Simulation summary

In experiments on Mn4Zr3Si6 (P42/mbc), the volume is 14.41 Å³/atom (diffraction). We ran DFT (PBE) on Mn4Zr3Si6 in I4/mmm and found that its V/N is 15.2 Å3/atom. As measured, Bi2Te2S (R-3m) has a volume of 32.29 Å³/atom (diffraction). We ran PBE+D3(BJ) on Bi2Te2S in R-3m and found that its V/N is 30.5 Å3/atom. We ran PET-OMAD-S (machine-learned potential) on In4P3As in Cm (+1% biaxial strain in the (010) plane) and found that its V/N is 26.4 Å3/atom. When PbSnI6 in R3 (-2.4% uniaxial strain along [11-20]) is calculated with rev-vdW-DF2, the V/N is 41.0 Å3/atom. We ran PET-OMAD-S (machine-learned potential) on YInGa2O6 in P-3m1 and found that its V/N is 11.9 Å3/atom. When ordered Ta1.6Nb0.4C in C2/m (under uniaxial strain of +1.5% in the [100] direction) is calculated with DFT (PBEsol), the V/N is 13.8 Å3/atom. When TiSiO4 in Cmmm (under uniaxial strain of +4.5% in the [001] direction) is calculated with SevenNet-l3i5 (machine-learned potential), the V/N is 9.5 Å3/atom. In the lab, unstrained C (Fd-3m) shows a volume of 5.67 Å³/atom (diffraction). When cubic diamond (C) (-1% biaxial strain parallel to (111)) is calculated with r2SCAN+D3(BJ), the V/N is 5.5 Å3/atom. We ran PBE+D3(BJ) on ordered W0.75Mo0.25S2 in P-6m2 and found that its V/N is 17.4 Å3/atom. We ran SevenNet-0 (machine-learned potential) on ordered InHf0.5Ti0.5Si in P-3m1 and found that its V/N is 18.8 Å3/atom. When LaNbO3 in Pm-3m is calculated with DFT (r2SCAN), the V/N is 13.3 Å3/atom. When ordered TiSi0.5Ge0.5 in Pmmm is calculated with DFT (PBE), the V/N is 15.5 Å3/atom.